Calculated properties

formula	symmetry	system	measured	functional	theoretical bandgap [eV]
ZrW2S6	P-3m1	-	-	HSE06 hybrid DFT	0.00
HfSi2	Fddd, No. 70	-	HfSi2 (Cmcm): band gap = 0 eV (metallic, no gap)	DFT-LDA	0.00
Cd4SiS6	Cc, No. 9	-	band gap = 2.75 eV (monoclinic)	GLLB-SC	3.01
HfNF	F-43m, No. 216	-	-	GW (G0W0 from PBE)	5.27
InGa5Sc2N8	P-42m	-	-	PBE0+D3(BJ)	3.96
half-Heusler ScPdSb	-	-	band gap = 0.23 eV	GW (G0W0 from PBE)	0.52
MgO	-	2D slab	-	DFT-LDA	3.04
KH2PO3S	Cm, No. 8	+1% biaxial (010) strain at constant perpendicular cell length	-	DFT-LDA	4.34
Hf5NbC6	C2/m, No. 12	+2% biaxial (001) strain at constant perpendicular cell length	-	r2SCAN meta-GGA	0.00
ZrTiS4	P-4m2	-	-	GGA-PBEsol	0.19
AgInTe2	R3m, No. 160	-	AgInTe2 (I-42d): band gap = 0.99 eV (300 K, indirect, absorption)	HSE06 hybrid DFT	0.00
CaSn2ZnO4	P4mm, No. 99	P = 2 GPa	-	HSE06 hybrid DFT	1.92